Simulation summary

* Y₂Ti₃O₈Cl₂ (Pbcn, orthorhombic): DFT (r2SCAN) ΔEf -3.38 eV atom⁻¹
* Mn3Ni (P63/mmc): DFT (r2SCAN) ΔEf -0.12 eV atom⁻¹
* LaSb₃Se₆ (P2₁/m, monoclinic): hybrid DFT (HSE06) ΔEf -0.78 eV atom⁻¹
* barium orthosilicate (Ba₂SiO₄) (Pnma, orthorhombic): DFT (r2SCAN) ΔEf -3.16 eV atom⁻¹ [lab value: formation enthalpy = -2272.3 kJ/mol (orthorhombic, 298 K)]
* Ta₈Ir (I4/mmm, tetragonal): DFT (r2SCAN) ΔEf -0.22 eV atom⁻¹
* Zn₇PdIn₁₆O₃₂ (P-43m, cubic): r2SCANh ΔEf -1.70 eV atom⁻¹
* Mg2Rh3Ga (Cmmm): DFT (r2SCAN) ΔEf -0.65 eV atom⁻¹
* Cu₂HgGeS₄ (Pc, monoclinic): hybrid DFT (HSE06) ΔEf -0.40 eV atom⁻¹
* Ba₃Ta₄O₁₂ (P4/mmm, tetragonal): DFT (r2SCAN) ΔEf -3.21 eV atom⁻¹
* PbNd₄Te₃ (Cmmm, orthorhombic): DFT (r2SCAN) ΔEf -1.51 eV atom⁻¹
* Bi₄O₇ (P-1, triclinic): DFT (r2SCAN) ΔEf -1.19 eV atom⁻¹
* Rh₄Pt₅ (I4/mmm, tetragonal), no spin: DFT (r2SCAN) ΔEf -0.02 eV atom⁻¹
* Zr₄BN₂ (C2/m, monoclinic): r2SCAN+rVV10 ΔEf -1.38 eV atom⁻¹
* Bi4SnSi5O18 (Pm): r2SCANh ΔEf -2.27 eV atom⁻¹
* tetragonal calcium tungstate: DFT (r2SCAN) ΔEf -2.88 eV atom⁻¹ [lab value: formation enthalpy = -1645 kJ/mol, or -2.842 eV/atom (298 K, Barin's thermochemical tables)]
* Ni15Si24Bi (P3m1): DFT (r2SCAN) ΔEf -0.27 eV atom⁻¹